DFT results

- Au4Ag2Ca [I4/mmm]: Ziman's formula (on r²SCAN's electron-phonon coupling, with PBEsol's spin-orbit correction) rise of the phonon-limited resistivity with temperature at 300 K in r2SCAN, with any correction for spin-orbit coupling 0.342 % per K
- Co3MnGe2 [P-3m1]: r²SCAN+DMFT at 600 K with a fixed double counting resistivity's change with a tenth of the assumed scattering rate 23 %, paramagnet's power factor at 600 K by DMFT 10.6 μW/(cm K²), paramagnet's electronic thermal conductivity at 600 K by DMFT 11.1 W/(m K)
- Mg3HgTe4 [I-42m], (110) surface: r2SCAN surface energy 0.3 J/m²
- Cu2MoSe4 [I-42m]: an optimally tuned hybrid (PBE-based, with a spin-orbit correction) theoretical excess of the least direct gap over the band gap, by the optimally tuned hybrid 0.26 eV
- olivine-type GdNaGeO4: r2SCAN (remark: the magnetic order is undecided) magnetic moment 0.0 μB per atom; vs expt.: saturation moment per atom = 1.01 μB (polycrystal, in a saturating field, 0.4 K, saturation magnetisation in fields up to 7 T)
- ZnCdPt2 [P4/mmm]: r2SCAN formation energy -0.5 eV per atom
- YNaSe2 [R-3m]: HSE06 theoretical least direct gap 3.76 eV
- Al2InF9 [P321]: r2SCAN formation energy -3.5 eV per atom
- SmAu2Si2 [I4/mmm]: r2SCAN ratio of the second-greatest to the greatest of the three principal plasma energies 0.99, share of sunlight that a flat surface absorbs 45 %, transmittance of daylight through a film 10 nm thick 25 %, plasmonic quality −ε1/ε2 at 633 nm 0.00, reflectance at 633 nm 49 %, contrast of the reflectance between polarisations at 633 nm 4 points
- AuNiHf [Pnma]: r2SCAN volume 16 Å³ per atom
- Mg3V2O8 (magnesium orthovanadate) [R-3m], (02-21) face: r2SCAN ionization energy 7.8 eV
- MoBi6O12 [R-3]: r²SCANh volume 15 Å³ per atom
- MoCaN2 [P63/mmc]: r2SCAN shear modulus 162 GPa, Young's modulus 395 GPa
- GaCuTeO6 [P42nm]: r²SCAN+U magnetic moment 0.0 μB per atom
- PtGeSe [Pca21]: HSE06 theoretical band gap 0.9 eV
- SnTi2N [P63/mmc]: r2SCAN density 6.51 g/cm³, energy above competing phases 7 meV/atom, states at Fermi level 0.72 per eV per atom